ScSbSe2Te, S substituting for Te (next to 3 Sb) in a sheet, 1 in 6
functional: PET-MAD-S 1.6 (machine-learned potential)
substitution energy: -0.22 eV

Mg2YCu9 (space group C2/m), neutral Cu-on-Mg antisite, 36-atom cell
functional: DFT-HSE06
density of states within about 0.4 eV of the Fermi level: 0.317 states/eV per atom

Mg2Au (space group C2/m)
functional: DFT-PBEsol
density of states within about 0.4 eV of the Fermi level: 0.279 states/eV per atom

cation-ordered rocksalt Li3NbO4, P_{O} defect (next to 3 Li and 3 Nb), substituted fraction x = 1/16
functional: DFT-HSE06
theoretical widest gap near the Fermi level: 1.844 eV
theoretical gap between filled and empty levels: 1.402 eV
net spin moment of the cell: 1 μB
largest spin moment on one atom: 0.327 μB

NbIr (space group P4/mmm), Ca substituting for Ir, 1 in 16
functional: DFT-r2SCAN
lattice constant a: 2.891 Å
lattice constant c: 3.875 Å
mean distance from the doped site to its 12 nearest neighbours: 2.960 Å
change in volume per atom: 2.305 %

beta-CuCNS (space group P63mc), Bi_{Cu} defect, substituted fraction x = 1/8
functional: N12-SX
theoretical widest gap near the Fermi level: 1.506 eV
theoretical gap between filled and empty levels: 1.506 eV
experiment: undoped CuCNS (P63mc): band gap = 3.6 eV

CaCoTeO5 (space group C2/c)
functional: DFT-HSE06
net moment: 0.38 μB/atom

CuV2F12 (space group P-1), free-standing 2D crystal, 2 ML
functional: r²SCAN+D3(BJ)
ionization energy: 8.24 eV

YHf5N6 (space group C2/m), neutral N_{i} defect, relative to the pure elements, supercell of 36 atoms
functional: r²SCAN+SOC
remark: doubtful: it includes the strain energy of another functional's geometry
defect formation energy: 2.08 eV

RuNi8 (space group I4/mmm)
functional: PBEsol+DMFT
largest lasting moment of a d shell in the paramagnet: 0.476 μB
largest instantaneous moment of a d shell: 1.593 μB
mass enhancement of the quasiparticles: 1.893

Cu2HgSnS3Te (space group Cm), As substituting for S (site 2 of 2), 1 in 12
functional: DFT-r2SCAN
lattice constant a: 8.130 Å
lattice constant b: 8.136 Å
lattice constant c: 6.951 Å
mean distance from the doped site to its 4 nearest neighbours: 2.465 Å
change in volume per atom: 0.614 %

ZrIn2Ga (space group P4/mmm), neutral In_{Ga} defect, relative to the pure elements, supercell of 32 atoms
functional: DFT-HSE06
remark: doubtful: it includes the strain energy of another functional's geometry
defect formation energy: 0.36 eV

Ti2Pt9In (space group P4/mmm), W substituting for Ti, 1 in 4
functional: DFT-r2SCAN
lattice constant a: 3.950 Å
lattice constant c: 11.92 Å
mean distance from the doped site to its 12 nearest neighbours: 2.761 Å
change in volume per atom: 0.481 %

Sr3SiO (space group Imma)
functional: RS-DDH
theoretical widest gap near the Fermi level: 0.548 eV
theoretical gap between filled and empty levels: 0.548 eV
experiment: Sr3SiO (Pnma): optical gap = 0.84 eV (from a Tauc plot for a direct gap, at room temperature, by diffuse reflectance, on a pressed powder)

LaYNiCu (space group F-43m), (110) surface, 9.8 Å film
functional: optB88-vdW
remark: doubtful: it includes the strain energy of another functional's geometry
surface energy: 1.08 J/m2

Ca2MgPt4Al3 (space group P-4m2), Ag substituting for Mg, 1 in 4
functional: PET-OMAD-S (machine-learned potential)
substitution energy: 0.93 eV